Computed values

Formula; Symmetry; Case; experiment; Method; Remark; E_form [eV per atom]
Sn₂NiAuCu; #156; -; -; r2SCAN; -; -0.05
MoWAs₂Br₂; #156; -; -; r2SCAN+D3(BJ); -; -0.21
ordered Ti₃Te₀.₅S₀.₅; #12; 2/2 SL; -; LDA; doubtful: it includes the strain energy of another functional's geometry; -0.68
GaAlCo₂Sc; #65; 1/1 SL; -; PET-OMat-S (machine-learned potential); -; -0.30
Ni₂VHfGe₂; #25; 1/1 SL; -; PET-OMat-S (machine-learned potential); -; -0.42
Mo₂Ta₂Nb₃; #166; -; -; BEEF-vdW; -; -0.10
ordered PtIn₁.₅Ga₀.₅; #224; -; -; LDA; doubtful: it includes the strain energy of another functional's geometry; -0.44
NiRu; #129; -; -; PBEsol; -; 0.11
PtIrSi₂; #26; 1/1 SL; -; r2SCAN; -; -0.78
Zn4S2TeSe; P2221; 2 + 2 superlattice; -; SCAN+rVV10; doubtful: it includes the strain energy of another functional's geometry; -0.76
FePd2Ag; P4/mmm; -; -; MACE-MPA-0 (machine-learned potential); -; -0.07
Ni2GaSnAl; P2/m; 1 + 1 superlattice; -; r2SCAN+rVV10; -; -0.38
NiFeVHf; #99; -; -; r2SCAN; -; -0.09
W₃V; #71; -; -; RPA@r2SCAN; -; -0.06
Hf₂Ge; #140; -; -; r2SCAN; -; -0.72
PdVTa; #11; 2/2 SL; -; PBEsol; -; -0.19
LiSrP; #187; -; -; HSE06; -; -1.01
SnAsSe₃; -; two-dimensional crystal; -; HSE06+D3(BJ); doubtful: it includes the strain energy of another functional's geometry; -0.13
BiAl₂Rb₂AsH₂; #6; 1/1 SL; -; r2SCAN; -; -0.45
orthorhombic Ni₃Ta; -; -; -; r2SCAN; -; -0.33
GaAlIn₂Zr₂Ta₂; #99; 1/1 SL; -; HSE06; -; -0.26
CuNiLaSi₂; #129; -; -; r2SCAN; -; -0.71
ordered Hf₀.₅Ti₀.₅Te₂; #10; -; -; r2SCAN-L; doubtful: it includes the strain energy of another functional's geometry; -0.86
PdCoHf₂; #38; -; -; LDA; doubtful: it includes the strain energy of another functional's geometry; -0.54
La2Ni2SnSiN2; P4mm; 1 + 1 superlattice; -; r2SCAN+rVV10; -; -1.03
NbBiO₄; #36; -; -; MS0; doubtful: it includes the strain energy of another functional's geometry; -2.22
Sc2Ru3Co; R-3m; -; -; LDA; doubtful: it includes the strain energy of another functional's geometry; -0.35
CaF2-type NiSi₂; -; -; formation enthalpy -87.7 kJ/mol (thermochemical value of Oelsen and Samson-Himmelstjerna); RPA@r2SCAN; -; -0.22
Li₂Eu₂Te₂HF; #115; 1/1 SL; -; r2SCAN; -; -1.86
Ni₂ZrSiGe; #123; 2/2 SL; -; r2SCAN-L; doubtful: it includes the strain energy of another functional's geometry; -0.64
NbTiWCo; P4mm; -; -; r2SCAN-L; doubtful: it includes the strain energy of another functional's geometry; -0.08
Sn₄RbCs₃Sb₄; #8; -; -; MACE-MPA-0 (machine-learned potential); -; -0.34